First-principles data

| Compound | Symmetry | Case | Theory | Remark | Volume [Å3/atom] | measured |
|---|---|---|---|---|---|---|
| Mg6In2N | Fm-3m | - | SCAN+rVV10 | - | 19 | - |
| B3N2As | I-4m2 | +0.75% uniaxial strain along [110] | PET-MAD-S 1.6 (machine-learned potential) | - | 8 | - |
| Li$_{3}$Ti$_{3}$Ir$_{3}$Sn$_{2}$Si | Imm2, orthorhombic | - | PET-OMat-S (machine-learned potential) | - | 15 | - |
| Al$_{5}$Bi$_{2}$AsSb$_{2}$ | R3m, rhombohedral | - | r2SCAN meta-GGA | - | 29 | - |
| Heusler Co2MnSb | Fm-3m | at 1.5 GPa | HSE06 hybrid DFT | - | 13 | - |
| YScCS | P$\bar{6}$m2, hexagonal | - | PET-OMAD-S (machine-learned potential) | - | 17 | - |
| LaNiCuGa | R3m | +3% uniaxial strain along [1-100] | DFT (PBEsol) | - | 19 | - |
| Rb$_{4}$AuBr$_{3}$ (rubidium gold bromide) | Cmmm, orthorhombic | - | GAM | - | 44 | - |
| intermetallic MgCu$_{2}$Ga | C2/m, monoclinic | - | optPBE-vdW | - | 15 | - |
| In$_{2}$Ga$_{2}$BN$_{5}$ | I$\bar{4}$m2, tetragonal | - | MACE-MPA-0 (machine-learned potential) | - | 12 | - |
| Ti3RuAl2 | P4/mmm | - | r2SCAN meta-GGA | - | 15 | - |
| ordered In$_{0.25}$Ga$_{0.25}$Al$_{0.5}$N | Pmm2, orthorhombic | - | r2SCAN meta-GGA | - | 12 | - |
| ScVO$_{4}$ (scandium vanadium oxide) | P2/c, monoclinic | - | r2SCAN meta-GGA | - | 10 | ScVO4 (I41/amd): volume = 11.72 Å³/atom (diffraction) |
| intermetallic Ta$_{3}$Cr$_{2}$ | I4/mmm, tetragonal | - | r2SCAN meta-GGA | - | 15 | - |
| GaP (gallium phosphide) | - | - | DFT (PBEsol) | - | 20 | volume = 20.24 Å³/atom (diffraction) |
| LaYRh2 | Pm | - | HSE12+SOC | - | 22 | - |
| NiWO$_{4}$ (nickel tungsten oxide) | P2/c, monoclinic | +3% biaxial strain in the (100) plane | SevenNet-l3i5 (machine-learned potential) | not the ground state | 12 | unstrained NiWO4 (P2/c): volume = 10.65 Å³/atom (diffraction) |
| Zn$_{6}$Te$_{5}$S | Cm, monoclinic | -1% biaxial strain in the (001) plane | PET-MAD-S 1.6+D3(BJ) (machine-learned potential) | - | 26 | - |
| Rb3Sc3TeSe5 | Cm | - | r2SCAN+D3(BJ)-ATM | - | 28 | - |
| Zr$_{3}$BC$_{3}$ | P4/mmm, tetragonal | - | HISS | - | 12 | - |
| Be2SnPbP4 | I-4 | - | PET-OMAD-S (machine-learned potential) | - | 20 | - |
| C$_{3}$BrN | P2$_{1}$/m, monoclinic | - | PET-OMAD-S+D3(BJ) (machine-learned potential) | - | 18 | - |
| ordered Ba$_{0.2}$Ca$_{0.8}$Te | C2/m, monoclinic | - | MACE-MPA-0 (machine-learned potential) | - | 35 | - |
| In2Ga2P3As | Cmm2 | - | r2SCAN meta-GGA | - | 24 | - |